Simulation summary

CdCu2PbS2Se2 [C2] (+3.6% shear strain between [010] and [100]) was studied in PET-MAD-S 1.6 (machine-learned potential) (remark: without LO-TO splitting), where its top zone-centre optical mode equals 286 cm-1. Within DFT-PBEsol, SiGeO4 [C2/c] is found to have a mean atomic volume of 12 Å^3/atom. Lu2MoO6 [I-42m] was studied in PET-MAD-S 1.6 (machine-learned potential), where its c44 equals 38.39 GPa, its ν (Hill average) equals 0.350, its longitudinal acoustic velocity (polycrystalline average) equals 5.110 km/s, its polycrystalline transverse sound velocity equals 2.455 km/s and its elastic-constant Debye temperature TD equals 345.6 K. BaCrF6 [R-3m] (+1% biaxial strain in the (0001) plane) was studied in DFT-r2SCAN, where its mean atomic volume equals 14 Å^3/atom. In experiments on unstrained BaCrF6 (R-3m), the volume is 13.83 Å³/atom (diffraction). Within DFT-PBEsol, Ag2CdSnSeS3 [Pm] is found to have a polycrystalline transverse sound velocity of 1.503 km/s and an elastic-constant Debye temperature TD of 173.7 K. Within PBEsol+U, HfO4Zn2 [Imma] is found to have a mean atomic volume of 12 Å^3/atom. AlAsGa2P2 [P3m1] was studied in PET-MAD-S 1.6 (machine-learned potential), where its c44 equals 39.68 GPa, its ν (Hill average) equals 0.246, its Vickers hardness HV from an empirical formula equals 6.840 GPa, its longitudinal acoustic velocity (polycrystalline average) equals 5.818 km/s, its polycrystalline transverse sound velocity equals 3.377 km/s and its elastic-constant Debye temperature TD equals 403.5 K. C6Si5Sn [P-4m2] was studied in DFT-PBEsol (remark: doubtful), where its low-frequency dielectric constant equals 11. Cs3NaO8W2 [P-3m1] was studied in DFT-PBEsol, where its effective mass of electrons equals 0.52 m_e. Within GFN1-xTB (tight binding), Pb3ZnSe2Te2 [R-3m] is found to have a lowest ω_opt(Γ) (< 0 if imaginary) of -28.96 cm-1. KInC2O6 [R-3] was studied in r²SCAN+D3(BJ)-ATM, where its lowest ω_opt(Γ) (< 0 if imaginary) equals 107.5 cm-1, its average high-frequency dielectric constant equals 2.623, its n∞ (orientational average) equals 1.620 and its birefringence Δn (ne − no) equals -0.221. Ag2Cl6GePb [R3] was studied in HISS, where its mean atomic volume equals 29 Å^3/atom. Ca4CdCuO6 [C2/m] was studied in DFT-HSE06, where its calculated band-gap energy equals 2.6 eV. Within Stillinger-Weber (force field), HgZn3SeTe3 [R3m] (at 3 GPa) is found to have a lowest ω_opt(Γ) (< 0 if imaginary) of 35.68 cm-1. Within WC, Ag2BaPt3 [P6/mmm] is found to have a near-Fermi-level density of states (DOS, window half-width ≈ 0.2 eV) of 0.360 states/eV per atom. O3SrTa [P4/mbm] was studied in MACE-MPA-0 (machine-learned potential), where its mean atomic volume equals 13 Å^3/atom.